DFT results

Compound	Symmetry	Case	Functional	Remark	Result	expt.
IrSi	P21/c, no. 14	(100) slab, 12.6 Å thick film	r2SCAN meta-GGA	-	vacuum work function 5.07 eV	IrSi (Pnma): work function 5.08 eV (photoemission in UHV)
SnTiNb2S8	C2, no. 5	-	rev-vdW-DF2	-	density of states within about 0.4 eV of the Fermi energy 0.432 states/eV per atom	-
Ti3CuZn2	P4/mmm, no. 123	(110) slab, 7.8 Å thick film	HSE06 hybrid DFT	-	vacuum work function 3.93 eV	-
TiVSn	I4/mmm, no. 139	-	PET-MAD-S 1.6 (machine-learned potential)	-	ΔEf -0.23 eV/atom	-
In2Ga5As2Sb5	P1, no. 1	-	r2SCAN meta-GGA	-	a 4.325 Å; lattice constant b 9.659 Å; unit-cell parameter c 10.62 Å	-
RuPtAl4	R-3m, no. 166	Al-site Si (4-fold site), on 1 of 16 sublattice sites	DFT (PBEsol)	-	density of states within about 0.4 eV of the Fermi energy 0.436 states/eV per atom	-
Ca3Ni2Zn2Sb4	P-3m1, no. 164	neutral vacancy on the Ni sublattice, 33 atoms per supercell	PBEsol+DMFT	-	long-time d-shell moment in the paramagnet (maximum over sites) 0.470 Bohr magnetons; maximum short-time (τ = 0) d-shell moment 0.987 Bohr magnetons	-
Hf4TaSe5Te5	P3m1, no. 156	neutral vacancy on the Hf sublattice (site 2 of 4), 45 atoms per supercell	r2SCAN+D3(BJ)	-	mean outward NN displacement Δr around the defect 0.348 Å; maximum change in position of a host atom 0.814 Å	-
Mg2Hg2Pb3GeAs8	C2, no. 5	-	MS2	doubtful: it includes the strain energy of another functional's geometry	ΔEf -0.03 eV/atom	-
FePt2Au	R-3m, no. 166	(11-20) slab, 6.9 Å thick film	DFT (PBEsol)	-	density of states within about 0.2 eV of the Fermi energy 0.803 states/eV per atom; spin polarization around the Fermi energy -25.04 %; maximum site-projected spin moment 3.172 Bohr magnetons	-
Y8C3NS4	R-3m, no. 166	-	r2SCAN+D3(BJ)	-	density of states within about 0.4 eV of the Fermi energy 0.141 states/eV per atom	-
Tl2ZnI4	P21, no. 4	neutral vacancy on the I sublattice (site 2 of 4), 28-atom supercell, referenced to the pure elements	DFT-LDA	doubtful: it includes the strain energy of another functional's geometry	formation energy 3.32 eV	-
Pd5Au7	C2/m, no. 12	(100) slab, 19.3 Å thick film	rev-vdW-DF2	doubtful: it includes the strain energy of another functional's geometry	surface energy 1.55 J m⁻²	-
CaAg2In2	Fmmm, no. 69	Ca-site Zr, on 1 of 6 sublattice sites	SOGGA11	doubtful: it includes the strain energy of another functional's geometry	ΔE_sub 1.67 eV	-
MnFe2Cd	P4/mmm, no. 123	Mn-site Mg, on 1 of 8 sublattice sites	PET-OMat-S (machine-learned potential)	-	ΔE_sub -0.27 eV	-
Ru5Al6	C2/m, no. 12	-	r2SCAN meta-GGA	-	density of states within about 0.4 eV of the Fermi energy 0.677 states/eV per atom	-
CsTlSe2	I4/mcm, no. 140	-	HSE06 hybrid DFT	-	mean atomic volume 35.3 Å³/atom	-
TaPt2Ni	Pmmn, no. 59	Ta-site Nb, on 1 of 8 sublattice sites	r2SCAN+SOC	doubtful: it includes the strain energy of another functional's geometry	ΔE_sub 0.20 eV	-
CaIrGa4	Pmma, no. 51	(001) slab, 13.8 Å thick film	r2SCAN+SOC	-	vacuum work function 3.34 eV	-
CsSnGaF6	P1, no. 1	neutral vacancy on the F sublattice (site 6 of 6), 27-atom supercell, referenced to the pure elements	r2SCAN meta-GGA	doubtful: it includes the strain energy of another functional's geometry	formation energy 5.46 eV	-
HfB12	Fm-3m, no. 225	B-site Ga, Ga doping level: 2.08%	r2SCAN-L	-	density of states within about 0.4 eV of the Fermi energy 0.117 states/eV per atom	-
Hf5Zr2C3N4	Cm, no. 8	N-site Se (site 3 of 4), on 1 of 12 sublattice sites	HSE06 hybrid DFT	-	density of states within about 0.4 eV of the Fermi energy 0.209 states/eV per atom	-
breyite (CaSiO3)	P-1	In substituting for Ca (site 3 of 3), 1 in 6	r2SCAN+D3(BJ)-ATM	-	M_tot per cell 1 Bohr magnetons; maximum site-projected spin moment 0.236 Bohr magnetons	-
Fe2Mn	P-3m1	-	MS0	-	density of states within about 0.4 eV of the Fermi energy 0.720 states/eV per atom; spin polarization around the Fermi energy 27.05 %; maximum site-projected spin moment 2.189 Bohr magnetons	-
Ta3WMo2	P4/mmm, no. 123	(101) slab, 6.1 Å thick film	PET-MAD-S 1.6 (machine-learned potential)	-	surface energy 3.38 J m⁻²	-
Ru2Co4Cu	P3m1, no. 156	-	r2SCAN meta-GGA	-	density of states within about 0.4 eV of the Fermi energy 0.846 states/eV per atom; spin polarization around the Fermi energy -40.28 %; maximum site-projected spin moment 1.945 Bohr magnetons	-
La2Co3RhPt6	C2/m, no. 12	-	HSE06 hybrid DFT	not the ground state; doubtful: the cell isn't fully relaxed	calculated bandgap 0.00 eV	-
Au5Ag2Zn5	C2/m, no. 12	neutral vacancy on the Au sublattice (next to 2 Ag, 3 Au and 7 Zn), 36 atoms per supercell	r2SCAN meta-GGA	-	mean outward NN displacement Δr around the defect -0.085 Å; maximum change in position of a host atom 0.355 Å	-
Sr2CuSi	R3m	neutral Sr vacancy (site 2 of 2), 28-atom cell, from the pure elements	OFR2	doubtful: it includes the strain energy of another functional's geometry	formation energy 2.24 eV	-
Y4AgZn	P4/mmm	-	rev-vdW-DF2	-	density of states within about 0.2 eV of the Fermi energy 1.396 states/eV per atom	-
RhTeBr	R3m, no. 160	-	HISS	-	calculated bandgap 1.77 eV	-
SiO2	R32, no. 155	-	revTPSS	-	calculated bandgap 5.93 eV	SiO2 (amorphous, fused silica): band gap 8.7 eV